Sc2BiGaO (P4/mmm) was studied in rMS-RPBEl, where its cell volume per atom equals 20.0 Å3/atom.

Within HSE06, TeSe3O (P1) (-2% (010) biaxial strain) is found to have a lowest optical phonon frequency at Γ (imaginary shown as negative) of 33.49 1/cm.

C40 chromium disilicide (-0.5% (0001) biaxial strain) was studied in r2SCAN (remark: without LO-TO splitting), where its highest-frequency Γ mode without LO–TO splitting equals 496 1/cm. Experimentally, CrSi2 (P6222) has a highest zone-centre phonon of 456 cm⁻¹ (the highest Raman-active mode, at 295 K, by Raman spectroscopy, on a single crystal).

Within PET-OMAD-S (machine-learned potential), MgMo2O4 (Fd-3m) (at 3 GPa) is found to have a cell volume per atom of 10.8 Å3/atom.

Within HSE06, RbScO2 (P63/mmc) (-2% uniaxial deformation along [1-100]) is found to have a calculated band gap E_g of 4.99 eV.

Within HSE06, Ga2AlP2As (P-3m1) is found to have a B_0 of 98 GPa.

Within PET-OMat-S (machine-learned potential), Na3GaI4 (I4/mmm) is found to have a Voigt–Reuss–Hill shear modulus of 8.35 GPa, a Hill Young's modulus E_H of 21.30 GPa, a stiffness matrix element C11 of 32.83 GPa, a stiffness matrix element C12 of 6.88 GPa, a stiffness matrix element C13 of 7.35 GPa and a stiffness matrix element C33 of 32.87 GPa.

Within HSE12, 9R copper is found to have an average DOS within approximately ±0.2 eV of the Fermi level of 0.224 states/eV per atom and a mean Fermi speed of 14.39 10⁵ m/s.

Within PBEsol, Sr2ScNbO6 (C2/m) is found to have a formation enthalpy of -3.22 eV/atom.

Within HSE06, ZnCd3S4 (I-42m) is found to have a calculated minimum vertical band gap of 2.346 eV.

Within PBEsol, MgO (R3m) (remark: without LO-TO splitting) is found to have a highest-frequency Γ mode without LO–TO splitting of 636 1/cm. In the lab, MgO (rocksalt, Fm-3m) shows a highest zone-centre phonon of 396.5 cm⁻¹ (single crystal, 295 K, infrared reflectance).

VZr3Ti2N6 (P-3m1) was studied in HSE06, where its formation enthalpy equals -1.64 eV/atom.

Within HSEsol, MgCrTeO6 (P312) (remark: without LO-TO splitting) is found to have a highest-frequency Γ mode without LO–TO splitting of 729 1/cm.

Al3SbAs2 (I-4m2) was studied in r2SCAN+D3(BJ), where its cell volume per atom equals 24.6 Å3/atom.

Within PBEsol, ZrIn2Ga (I4/mmm) (at 0.5 GPa) (remark: without LO-TO splitting) is found to have a highest-frequency Γ mode without LO–TO splitting of 194 1/cm.

NbMoSeTe3 (P3m1) (+1.5% (0001) biaxial strain) was studied in PBEsol+DMFT, where its largest long-lived d-shell local moment in the paramagnetic state equals 0.327 μ_B, its max. instantaneous d moment equals 1.799 μ_B and its quasiparticle mass renormalisation equals 1.203.

Within AM05, BaSr3O4 (Pm-3m) (remark: doubtful: it includes the strain energy of another functional's geometry) is found to have a mixing energy relative to BaO and SrO in the Fm-3m structure of 34.41 meV/atom.

Within HISS, ScCo3B (Pm-3m) is found to have a calculated band gap E_g of 0.00 eV.

Within vdW-DF-cx, MgMnSi (P4/nmm) (remark: not the ground state) is found to have a total magnetic moment per atom of 0.60 μB per atom.

Sn2Pb3Se6 (C2) was studied in HSE03, where its cell volume per atom equals 30.5 Å3/atom.

Within r2SCAN, TiCoSi (P63mc) is found to have a cell length a of 3.907 angstrom, a cell parameter along the c axis of 5.931 angstrom, a calculated density of 5.713 g/cm3 and an average nearest-neighbor distance ⟨d_NN⟩ of 2.372 angstrom.

Nb2Ni4Al3Ge3 (I4/mmm) (at p = 10 GPa) was studied in r2SCAN, where its ΔV/V_0 equals -5.212 %.

Within PBEsol, CsRb3Pt2H4 (Amm2) is found to have a formation enthalpy of -0.27 eV/atom.

MgCdHg2Se4 (I-42m) was studied in PET-OMAD-S+D3(BJ) (machine-learned potential), where its Voigt–Reuss–Hill shear modulus equals 12.90 GPa, its Hill Young's modulus E_H equals 35.82 GPa, its stiffness matrix element C11 equals 63.48 GPa, its stiffness matrix element C12 equals 50.14 GPa, its stiffness matrix element C13 equals 48.88 GPa and its stiffness matrix element C33 equals 61.06 GPa.